Computed values

## galenobismutite (PbBi₂S₄)
revPBE+D3 results
second-order elastic constant C33: 90.7 GPa
second-order elastic constant C44: 41.1 GPa
second-order elastic constant C66: 29.8 GPa

## ReB₄ in P6₃/mmc
revPBE results
second-order elastic constant C33: 985 GPa
second-order elastic constant C44: 170 GPa
second-order elastic constant C66: 217 GPa

## chalcopyrite CdSnAs₂
BLYP results
second-order elastic constant C33: 57.3 GPa
second-order elastic constant C44: 28.8 GPa
second-order elastic constant C66: 27.8 GPa

## L12 ZrRh₃
vdW-DF2 results
second-order elastic constant C33: 256 GPa
second-order elastic constant C44: 109 GPa
second-order elastic constant C66: 109 GPa

## α-Ti
revTPSS results
second-order elastic constant C33: 206 GPa
second-order elastic constant C44: 47.8 GPa
second-order elastic constant C66: 52.5 GPa
lab value: C33 = 181 GPa (α (hcp), single crystal, 298 K), C44 = 46.5 GPa (α (hcp), single crystal, 298 K), C66 = 35.2 GPa (single crystal)

## GdPdBi in F-43m
revPBE+D3 results
second-order elastic constant C33: 142 GPa
second-order elastic constant C44: 40.3 GPa
second-order elastic constant C66: 40.3 GPa

## D03 Fe3Ga in Fm-3m
vdW-DF-cx results
second-order elastic constant C33: 221 GPa
second-order elastic constant C44: 149 GPa
second-order elastic constant C66: 149 GPa

## dhcp La in P63/mmc
r2SCAN+rVV10 results
second-order elastic constant C33: 48.9 GPa
second-order elastic constant C44: 12.0 GPa
second-order elastic constant C66: 12.2 GPa

## rhodochrosite (MnCO₃)
HSE06 results
second-order elastic constant C33: 124 GPa
second-order elastic constant C44: 40.2 GPa
second-order elastic constant C66: 60.6 GPa
lab value: C33 = 133 GPa (Brillouin scattering), C44 = 44.5 GPa (Brillouin scattering), C66 = 66 GPa (Brillouin scattering)

## monazite LaPO₄
HSEsol results
second-order elastic constant C33: 192 GPa
second-order elastic constant C44: 49.9 GPa
second-order elastic constant C66: 49.6 GPa

## Sr in Fm-3m
revPBE results
second-order elastic constant C33: 13.7 GPa
second-order elastic constant C44: 9.1 GPa
second-order elastic constant C66: 9.1 GPa
lab value: C44 = 9.9 GPa (from measured phonon spectra)

## NaNO2 in Imm2
r2SCAN0 results
second-order elastic constant C33: 73.1 GPa
second-order elastic constant C44: 15.7 GPa
second-order elastic constant C66: 10.9 GPa